DFT results

vdW-DF-C09 run on Al2TeSe in P63mc, No. 186 finished: atomic volume = 28.0 Å³ per atom
rigid-ion Morse (force field) run on Zr2GeSiO8 in I-4, No. 82, -2.4% strain applied along the [001] axis finished: atomic volume = 10.1 Å³ per atom
PBEsol run on Hg2Sc3La3C2 in P-4m2, No. 115 finished: atomic volume = 22.1 Å³ per atom
PBEsol run on NbWO5 in I4mm finished: atomic volume = 18.3 Å³ per atom
PBE run on SiSn in P63/mmc, No. 194 finished: atomic volume = 22.9 Å³ per atom
PBE run on Cr3Si in Pm-3n, No. 223, biaxially strained by -2.4% in the (111) plane finished: atomic volume = 11.2 Å³ per atom; vs lab value: unstrained Cr3Si (Pm-3n): volume 11.81 Å³/atom (diffraction)
PBE+D3(BJ) run on rock-salt CdS, initial structure: rock salt finished: atomic volume = 19.9 Å³ per atom; vs lab value: CdS (F-43m): volume 24.81 Å³/atom (diffraction)
PET-MAD-S 1.6 (machine-learned potential) run on rhombohedral NbKO3 in R3m, No. 160, -2% strain applied along the [0001] axis finished: atomic volume = 12.9 Å³ per atom; vs lab value: unstrained NbKO3 (P4mm): volume 12.98 Å³/atom (diffraction)
PBE run on NiPdSi2 in Pmc21, No. 26, biaxially strained by -2% in the (100) plane finished: atomic volume = 13.4 Å³ per atom
PBE run on AlGaNSb in Pmm2, No. 25 finished: atomic volume = 19.0 Å³ per atom
PBEsol run on Zr2PbBaO6 in Amm2, No. 38, biaxially strained by -1.2% in the (001) plane finished: atomic volume = 14.4 Å³ per atom
PBE run on TiHf2Pb3O9 in P4/mmm, No. 123 finished: atomic volume = 13.8 Å³ per atom
r2SCAN run on SnO2 in Fd-3m, No. 227 finished: atomic volume = 28.7 Å³ per atom; vs lab value: SnO2 (P42/mnm): volume 11.92 Å³/atom (diffraction)
CHGNet 0.3.0 (machine-learned potential) run on rutile PdO2 finished: atomic volume = 11.3 Å³ per atom
PBE run on antifluorite Rb2Se in Fm-3m finished: atomic volume = 44.6 Å³ per atom; vs lab value: volume 42.97 Å³/atom (diffraction)
PBE run on Nb2MgO6 in P-421m, No. 113, +0.75% strain applied along the [110] axis finished: atomic volume = 11.9 Å³ per atom; vs lab value: unstrained Nb2MgO6 (Pbcn): volume 11.31 Å³/atom (diffraction)